DFT results

[r2SCAN meta-GGA] MgPbSnSe3 (P3m1, trigonal), substitutional bismuth on the tin site (Bi(Sn)), 1 in every 4 substituted: unit-cell edge length a = 4.143 Å, length of lattice vector c = 10.48 Å, average of the 6 shortest interatomic distances from the doping site = 2.988 Å, relative variation of the volume per atom = 0.328 %
[r2SCAN meta-GGA] Y3NbRu4 (P4/mmm, tetragonal): unit-cell edge length a = 3.301 Å, length of lattice vector c = 13.58 Å
[r2SCAN meta-GGA] Y7RuI12 (R-3), Sc substituting for Y (6-fold site), 1 in 14: unit-cell edge length a = 15.60 Å, length of lattice vector c = 10.75 Å, average of the 6 shortest interatomic distances from the doping site = 2.991 Å, relative variation of the volume per atom = -1.394 %
[r2SCAN meta-GGA] Pt5In (C2/m, monoclinic): unit-cell edge length a = 4.886 Å, b-axis lattice constant = 8.537 Å, length of lattice vector c = 4.854 Å
[r2SCAN meta-GGA] In4GaAlP6 (P3m1, trigonal): unit-cell edge length a = 4.070 Å, length of lattice vector c = 19.99 Å
[DFT (PBEsol)] Fe4Co3Pd (I4/mmm, tetragonal), substitutional ruthenium on the cobalt site (Ru(Co)) (next to 4 Co and 8 Fe), 1 in every 12 substituted: unit-cell edge length a = 3.919 Å, length of lattice vector c = 12.23 Å, average of the 12 shortest interatomic distances from the doping site = 2.594 Å, relative variation of the volume per atom = 1.331 %
[r2SCAN meta-GGA] low-temperature orthorhombic lanthanum cuprate, substitutional aluminum on the copper site (Al(Cu)), 1 in every 4 substituted: unit-cell edge length a = 5.359 Å, b-axis lattice constant = 12.94 Å, length of lattice vector c = 5.494 Å, average of the 4 shortest interatomic distances from the doping site = 1.838 Å, relative variation of the volume per atom = -0.072 %
[r2SCAN meta-GGA] Be2Ge2PAs3 (C2), In substituting for Ge, 12.5% In: unit-cell edge length a = 12.09 Å, b-axis lattice constant = 5.356 Å, length of lattice vector c = 5.352 Å, average of the 4 shortest interatomic distances from the doping site = 2.562 Å, relative variation of the volume per atom = 1.378 %
[r2SCAN meta-GGA] AlB2-type VB2 (P6/mmm), Cl substituting for B, 1 in 16: unit-cell edge length a = 3.029 Å, length of lattice vector c = 3.212 Å, average of the 3 shortest interatomic distances from the doping site = 2.192 Å, relative variation of the volume per atom = 9.723 %
[r2SCAN meta-GGA] W3Al4 (I4/mmm, tetragonal): unit-cell edge length a = 3.219 Å, length of lattice vector c = 20.61 Å, density = 10.25 g/cm^3, ⟨dNN⟩ = 2.696 Å, avg. distance from W to its 14 NNs = 2.883 Å
[r2SCAN meta-GGA] YMg15C16N32 (R-3m): unit-cell edge length a = 13.12 Å, length of lattice vector c = 14.24 Å
[r2SCAN meta-GGA] chalcopyrite-type zinc silicon phosphide: unit-cell edge length a = 5.380 Å, length of lattice vector c = 10.46 Å; vs measured: a = 5.407, c = 10.451 Å (tetragonal)
[r2SCAN meta-GGA] Sr2Au3Zn4Al (C222), Li substituting for Zn (site 2 of 3), 1 in 12: unit-cell edge length a = 6.097 Å, b-axis lattice constant = 6.084 Å, length of lattice vector c = 11.28 Å, average of the 4 shortest interatomic distances from the doping site = 2.673 Å, relative variation of the volume per atom = 0.154 %
[r2SCAN meta-GGA] ScAgZrSe4 (Imma, orthorhombic), substitutional nitrogen on the selenium site (N(Se)) (next to 1 Ag, 2 Sc and 1 Zr), 1 in every 32 substituted: unit-cell edge length a = 7.886 Å, b-axis lattice constant = 7.880 Å, length of lattice vector c = 11.18 Å, average of the 4 shortest interatomic distances from the doping site = 2.138 Å, relative variation of the volume per atom = -1.950 %
[r2SCAN meta-GGA] Zr5Te4 (I4/m, tetragonal), substitutional vanadium on the zirconium site (12-fold site), 1 in every 15 substituted: unit-cell edge length a = 10.76 Å, length of lattice vector c = 3.899 Å, average of the 12 shortest interatomic distances from the doping site = 3.076 Å, relative variation of the volume per atom = -1.411 %
[r2SCAN+rVV10] Mo3ReS7Te (Pm, monoclinic): unit-cell edge length a = 5.574 Å, b-axis lattice constant = 3.228 Å, length of lattice vector c = 12.72 Å
[r2SCAN meta-GGA] Rb2SrCaAs2 (P-4m2, tetragonal), substitutional sulfur on the arsenic site (S(As)), 1 in every 8 substituted: unit-cell edge length a = 5.362 Å, length of lattice vector c = 7.944 Å, average of the 4 shortest interatomic distances from the doping site = 2.933 Å, relative variation of the volume per atom = 1.906 %
[HSE06 hybrid DFT] BaMg2FeH8 (P-3m1, trigonal): unit-cell edge length a = 4.526 Å, length of lattice vector c = 6.878 Å, density = 3.400 g/cm^3, ⟨dNN⟩ = 1.780 Å, shortest interatomic contact = 1.572 Å
[r2SCAN meta-GGA] alpha-tungsten diphosphide, substitutional scandium on the tungsten site (Sc(W)), 8.33% Sc doping: unit-cell edge length a = 8.554 Å, b-axis lattice constant = 3.213 Å, length of lattice vector c = 7.473 Å, average of the 11 shortest interatomic distances from the doping site = 2.753 Å, relative variation of the volume per atom = 1.565 %
[r2SCAN meta-GGA] TeO3 (tellurium trioxide) (R-3c, rhombohedral), substitutional tin on the tellurium site (Sn(Te)), 1 in every 8 substituted: unit-cell edge length a = 4.965 Å, length of lattice vector c = 13.25 Å, average of the 6 shortest interatomic distances from the doping site = 2.027 Å, relative variation of the volume per atom = 2.152 %
[DFT (PBEsol)] CrAl (Pnma, orthorhombic), substitutional molybdenum on the chromium site (Mo(Cr)) (next to 8 Al and 6 Cr), 1 in every 16 substituted: unit-cell edge length a = 8.525 Å, b-axis lattice constant = 4.131 Å, length of lattice vector c = 5.799 Å, average of the 14 shortest interatomic distances from the doping site = 2.735 Å, relative variation of the volume per atom = 1.222 %
[HSE06 hybrid DFT] FrCuO2 (Cmcm, orthorhombic): unit-cell edge length a = 5.586 Å, b-axis lattice constant = 12.24 Å, length of lattice vector c = 5.414 Å, density = 5.717 g/cm^3, ⟨dNN⟩ = 2.113 Å, shortest interatomic contact = 1.813 Å
[HSE06 hybrid DFT] Cu2CdSiS4 (Pmn21), Nb substituting for Si, 1 in 4: unit-cell edge length a = 7.716 Å, b-axis lattice constant = 6.541 Å, length of lattice vector c = 6.308 Å, average of the 4 shortest interatomic distances from the doping site = 2.336 Å, relative variation of the volume per atom = 2.105 %
[r2SCAN meta-GGA] Li2IrSi3 (P6_3/mmc, hexagonal): unit-cell edge length a = 4.983 Å, length of lattice vector c = 7.869 Å, density = 5.697 g/cm^3, ⟨dNN⟩ = 2.557 Å, shortest interatomic contact = 2.425 Å; vs measured: a = 5.018, c = 7.84 Å (293 K, synchrotron powder X-ray diffraction)
[r2SCAN meta-GGA] Mg3WO6 (P2_1/c, monoclinic): unit-cell edge length a = 5.095 Å, b-axis lattice constant = 5.300 Å, length of lattice vector c = 9.093 Å
[HSE06 hybrid DFT] Y7CoI12 (R-3), Lu substituting for Y (6-fold site), 14.3% Lu: unit-cell edge length a = 15.54 Å, length of lattice vector c = 10.84 Å, average of the 6 shortest interatomic distances from the doping site = 2.983 Å, relative variation of the volume per atom = -0.485 %
[r2SCAN+D3(BJ)] beta-InSe (P63/mmc), C substituting for Se, 1 in 16: unit-cell edge length a = 4.010 Å, length of lattice vector c = 16.73 Å, average of the 3 shortest interatomic distances from the doping site = 2.168 Å, relative variation of the volume per atom = -2.294 %
[r2SCAN meta-GGA] ordered YGa1.5Al1.5 (Pmmm, orthorhombic): unit-cell edge length a = 4.246 Å, b-axis lattice constant = 4.273 Å, length of lattice vector c = 8.388 Å
[r2SCAN meta-GGA] Zr5VRu4 (P4/mmm, tetragonal) (remark: not the ground state; doubtful): unit-cell edge length a = 3.251 Å, length of lattice vector c = 16.54 Å, density = 8.656 g/cm^3, ⟨dNN⟩ = 2.821 Å, shortest interatomic contact = 2.802 Å
[r2SCAN meta-GGA] Y5SiSe4 (I4/m, tetragonal): unit-cell edge length a = 9.167 Å, length of lattice vector c = 5.776 Å
[r2SCAN+D3(BJ)] 1T-vanadium diselenide: unit-cell edge length a = 3.404 Å, length of lattice vector c = 6.073 Å, density = 5.693 g/cm^3, ⟨dNN⟩ = 2.490 Å, avg. distance from V to its 6 NNs = 2.490 Å; vs measured: a = 3.352 Å
[r2SCAN meta-GGA] TaNbCAs (P-3m1, trigonal), substitutional silicon on the arsenic site (Si(As)), 1 in every 8 substituted: unit-cell edge length a = 3.330 Å, length of lattice vector c = 11.86 Å, average of the 6 shortest interatomic distances from the doping site = 2.643 Å, relative variation of the volume per atom = -0.392 %